Simulation summary

LDA run on CoNiO2 (#10), -2.4% biaxial strain in the (001) plane (remark: doubtful) finished: density of electronic states g(E) within roughly 0.4 eV on either side of the Fermi level = 0.975 states/eV per atom
r2SCAN+rVV10 run on Ta3Si3C5 (Cm) finished: density of electronic states g(E) within roughly 0.4 eV on either side of the Fermi level = 0.168 states/eV per atom
r²SCAN run on Hf2Si4C5 (#166), on the lattice of Ta2Si4C5 finished: density of electronic states g(E) within roughly 0.4 eV on either side of the Fermi level = 0.178 states/eV per atom
r2SCAN+rVV10 run on L12 Pt3Mn (#221), spins ferromagnetic finished: density of electronic states g(E) within roughly 0.4 eV on either side of the Fermi level = 0.672 states/eV per atom, spin polarization near the Fermi level = 17.37 %, maximum site-projected spin moment = 4.031 μ_B [experimental value: Pt3Mn (Pm-3m): ordered moment 3.6 μB (for Mn, 77 K, neutron diffraction with magnetization)]
r²SCAN run on LiV2O4 (Fd-3m) finished: density of electronic states g(E) within roughly 0.4 eV on either side of the Fermi level = 0.335 states/eV per atom, spin polarization near the Fermi level = 93.45 %, maximum site-projected spin moment = 1.427 μ_B
r²SCAN run on MoReS2Te2 (#44) finished: density of electronic states g(E) within roughly 0.4 eV on either side of the Fermi level = 0.377 states/eV per atom
rev-vdW-DF2 run on Ba2Ni5Ge4 (#12), +1.6% biaxial strain in the (010) plane finished: density of electronic states g(E) within roughly 0.4 eV on either side of the Fermi level = 0.601 states/eV per atom
PBE run on Pd3PtNi8 (#12) finished: density of electronic states g(E) within roughly 0.4 eV on either side of the Fermi level = 1.480 states/eV per atom, spin polarization near the Fermi level = -59.32 %, maximum site-projected spin moment = 0.746 μ_B
PBE run on HfZr3Si4 (Pmma), on the lattice of HfTi3Si4 finished: density of electronic states g(E) within roughly 0.4 eV on either side of the Fermi level = 0.387 states/eV per atom
r2SCAN+rVV10 run on Ta3Ru2Rh2Co5 (Pmm2), +1.5% biaxial strain in the (001) plane finished: density of electronic states g(E) within roughly 0.4 eV on either side of the Fermi level = 0.882 states/eV per atom
PBE run on GaVC2 (#156), -1% biaxial strain in the (0001) plane (remark: doubtful: the average over energy may be far from the value at the Fermi level itself, and can even change the other way) finished: density of electronic states g(E) within roughly 0.4 eV on either side of the Fermi level = 0.349 states/eV per atom
PBE run on RhPtPb4 (#67), +2% uniaxial strain along [100], other dimensions held (remark: doubtful) finished: density of electronic states g(E) within roughly 0.4 eV on either side of the Fermi level = 0.540 states/eV per atom
vdW-DF run on NbWMo2S8 (#44), +1% biaxial strain in the (010) plane finished: density of electronic states g(E) within roughly 0.4 eV on either side of the Fermi level = 0.239 states/eV per atom, E(ε) − E(0) = 2.875 meV per atom, mean in-plane stress (negative in compression) = 2.238 GPa
PBEsol run on HfZr3Ti2N6 (#38), -1.5% biaxial strain in the (001) plane finished: density of electronic states g(E) within roughly 0.4 eV on either side of the Fermi level = 0.348 states/eV per atom, E(ε) − E(0) = 10.83 meV per atom, mean in-plane stress (negative in compression) = -10.69 GPa
PBE run on In4Ga4Se6TeS (#38), +2% uniaxial strain along [010], other dimensions held finished: density of electronic states g(E) within roughly 0.4 eV on either side of the Fermi level = 0.052 states/eV per atom, E(ε) − E(0) = 0.992 meV per atom, uniaxial stress σ (positive in tension) = 0.670 GPa
LDA run on Pb5Ge11 (P3m1), +2% biaxial strain in the (0001) plane finished: density of electronic states g(E) within roughly 0.4 eV on either side of the Fermi level = 0.209 states/eV per atom
PBE run on Cu2OS (#11), on the lattice of Fe2OS finished: density of electronic states g(E) within roughly 0.4 eV on either side of the Fermi level = 0.538 states/eV per atom
PBE run on CdCoO2 (#47), at 4.5 GPa (remark: doubtful) finished: density of electronic states g(E) within roughly 0.4 eV on either side of the Fermi level = 0.514 states/eV per atom
WC run on CoPt (#194), spins alternating (0001) planes finished: density of electronic states g(E) within roughly 0.4 eV on either side of the Fermi level = 1.515 states/eV per atom, maximum site-projected spin moment = 1.774 μ_B [experimental value: CoPt (P4/mmm): ordered moment 1.7 μB (powder, for Co, neutron diffraction)]
r²SCAN run on Ti3TaNb4Ru8 (#99), +1% biaxial strain in the (100) plane finished: density of electronic states g(E) within roughly 0.4 eV on either side of the Fermi level = 0.712 states/eV per atom, mean in-plane stress (negative in compression) = 4.386 GPa
PW91 run on Ba3Ag2 (#148), -1% uniaxial strain along [11-20] finished: density of electronic states g(E) within roughly 0.4 eV on either side of the Fermi level = 0.842 states/eV per atom
r²SCAN run on MnFe2PtNi12 (R-3m) finished: density of electronic states g(E) within roughly 0.4 eV on either side of the Fermi level = 0.756 states/eV per atom, spin polarization near the Fermi level = -57.18 %, maximum site-projected spin moment = 3.522 μ_B
PBE+D3(BJ) run on W3ReS4Se4 (#156), +2% biaxial strain in the (0001) plane, other dimensions held finished: density of electronic states g(E) within roughly 0.4 eV on either side of the Fermi level = 0.256 states/eV per atom, E(ε) − E(0) = 9.029 meV per atom, mean in-plane stress (negative in compression) = 3.837 GPa
PBEsol run on HfZr5C3N3 (#8) finished: density of electronic states g(E) within roughly 0.4 eV on either side of the Fermi level = 0.239 states/eV per atom